Calculations on neutral V_Al (site 5 of 5) in Al5In3N7P (space group P3m1) (48-atom cell, chemical potentials of the pure elements) with PET-OMAD-S (machine-learned potential) yield an E_form of 0.4 eV.
With PBEsol, we obtain for GaLa3O (space group C2/m) a formation energy from the elements of -1.3 eV atom⁻¹.
Calculations on the (001) surface plane of Ag2K2GeS4 (space group Fddd) (slab thickness = 20.7 Å) with PBEsol yield a conduction band minimum below the vacuum level of 3.1 eV.
Calculations on TlHgCsCl6 (space group P312) with MACE-MPA-0 (machine-learned potential) yield a formation energy from the elements of -1.1 eV atom⁻¹.
With HSE06, we obtain for the (111) surface plane of body-centered cubic Na (slab thickness = 9.6 Å) (remark: doubtful: the k-mesh, or the interpolation on it, may be too coarse) a workfunction of 2.5 eV. In the lab, Na (Im-3m) shows a work function of 2.75 eV.
With PBEsol, we obtain for CoFe3NbZr (space group R3m) (remark: not the ground state) an atomic volume of 13 Å³/atom.
Calculations on the (0001) surface plane of NbK2Cl6 (space group P-3m1) (slab thickness = 11.3 Å) with OFR2 (remark: doubtful: it includes the strain energy of another functional's geometry) yield a surface energy σ of 0.1 J/m².
With PBEsol, we obtain for C_N (site 1 of 3) in Al2Ga3InN6 (space group C2) (1-in-18 replacement) a total spin moment per cell of 1 μ_B and a highest spin magnetic moment among all atomic sites of 0.318 μ_B.
Calculations on Cu2ZnSiSe4 (space group P1) with r2SCAN yield a formation energy from the elements of -0.5 eV atom⁻¹.
Calculations on Si_Sb in CdSr2AsSb (space group Cmc21) (1-in-6 replacement) with HSE06 yield a calculated largest E_g near the Fermi energy of 0.659 eV and a calculated E_gap (HOMO-LUMO) of 0.000 eV.
Calculations on a (110) film of Ti2HfSe (thickness ≈ 10 Å, indices referred to the ordered cell, Mo substituted for the outermost Ti) with PBEsol yield a workfunction of 3.7 eV.
With r2SCAN+D3(BJ), we obtain for neutral V_S in H3SBr (space group R3m) (35 atoms per supercell) an avg. 1NN radial relaxation around the defect (+ outward, − inward) of -0.305 Å and a largest atomic shift in the host crystal of 1.535 Å.
Calculations on Cu substituting for V in Ta2VO6 (space group P42/mnm) (1 in 4) with r2SCAN (remark: not the ground state) yield an energy of substitution of 3.1 eV.
Calculations on BaTiV2O8 (space group P-3m1) with GW (G0W0@r2SCAN) yield a calculated E_g^dir of 4.276 eV.
With HSE06+D3, we obtain for a neutral H vacancy in HgC4N2H4Br2 (space group C2/m) (26-atom cell) an avg. 1NN radial relaxation around the defect (+ outward, − inward) of 0.017 Å and a largest atomic shift in the host crystal of 0.105 Å.
Calculations on the (11-20) surface plane of NiAs-type CoSb (slab thickness = 5.7 Å) with r2SCAN (remark: doubtful) yield a surface energy σ of 1.3 J/m².
Calculations on neutral Si_Sc in Sc3Si5 (space group P31m) (24-site supercell, μ_Sc at the Sc-rich limit) with TM (remark: doubtful: it includes the strain energy of another functional's geometry) yield an E_form of 4.8 eV.
With rVV10, we obtain for In_Pb in Pb2BaC2O6F2 (space group R-3m) (1-in-8 replacement) (remark: doubtful: the result may have an error that comes from the set-up or the analysis) a highest spin magnetic moment among all atomic sites of 0.191 μ_B.
Calculations on the (10-11) surface plane of ThSi2 (space group P6/mmm) (slab thickness = 10.7 Å) with HISS (remark: doubtful: it includes the strain energy of another functional's geometry) yield a surface energy σ of 0.9 J/m².
With r2SCAN, we obtain for Hg9BeMg2S6Te6 (space group Cm) a volumetric mass density of 6.715 g/cm³, a mean NN distance of 2.523 Å, a unit-cell parameter a of 7.561 Å, a length of lattice vector b of 13.08 Å, a cell length c of 14.33 Å and a lattice angle β of the conventional cell of 100.1 deg.
Calculations on Cl_S (site 2 of 5) in ordered Mg0.2Cd0.8S (space group Cm) (1-in-15 replacement) with DD-r2SCANH yield a calculated largest E_g near the Fermi energy of 2.018 eV and a calculated E_gap (HOMO-LUMO) of 0.000 eV.
With r2SCAN+D3(BJ), we obtain for BaY3Ru (space group P63/mmc) a density of states within about 0.4 eV of the Fermi energy of 0.946 states/eV per atom.
With HISS+SOC, we obtain for a sheet of TlCaI3 (space group P21/m) (thickness of 2 layers) a conduction band minimum below the vacuum level of 2.7 eV.
Calculations on Hg4Zn4SeSTe6 (space group P1) with Stillinger-Weber (force field) yield an atomic volume of 29 Å³/atom.
Calculations on neutral V_Pt (site 4 of 5) in Pt8Y2P (space group Cm) (33 atoms per supercell) with HISS yield a density of states within about 0.4 eV of the Fermi energy of 0.338 states/eV per atom.
Calculations on AlIn4PSb4 (space group R3m) with PBEsol yield a density of states within about 0.4 eV of the Fermi energy of 0.056 states/eV per atom.
Calculations on Y_Sn in diamond cubic Sn (1-in-32 replacement) with r2SCAN yield a unit-cell parameter a of 6.603 Å, an average nearest-neighbor distance at the 4-coordinate dopant site of 2.998 Å and a change in cell volume per atom of 1.646 %.
Calculations on Pb_Au in AuKTe (space group P63/mmc) (with 25% lead) with r2SCAN yield a unit-cell parameter a of 4.741 Å, a cell length c of 10.63 Å, an average nearest-neighbor distance at the 3-coordinate dopant site of 3.058 Å and a change in cell volume per atom of 9.864 %.
Calculations on PdSr3Ba (space group Pm-3m) with HISS yield a density of states within about 0.4 eV of the Fermi energy of 0.707 states/eV per atom, an isotropic shear modulus μ (Hill approximation) of 10.16 GPa, an E_VRH of 25.56 GPa, an elastic stiffness c11 of 31.82 GPa, an elastic stiffness c12 of 10.45 GPa and an elastic stiffness c44 of 9.83 GPa.
With r2SCAN, we obtain for Mn_Hf (site 2 of 2) in Ru4TaHf3 (space group P4/mmm) (1-in-12 replacement) a unit-cell parameter a of 3.198 Å, a cell length c of 12.82 Å, an average nearest-neighbor distance at the 8-coordinate dopant site of 2.793 Å and a change in cell volume per atom of -0.947 %.
With HSE06, we obtain for Zr2Al2TeSe (space group P4mm) (remark: doubtful: it includes the strain energy of another functional's geometry) a ΔH_mix relative to AlZrTe (P4/nmm) and AlZrSe (P4/nmm) of 15.11 meV per atom.
With LDA, we obtain for Al substituting for Zn in Zn2MnPN4 (space group Fmm2) (1 in 8) (remark: doubtful) a total spin moment per cell of 0.005 μ_B and a highest spin magnetic moment among all atomic sites of 3.779 μ_B.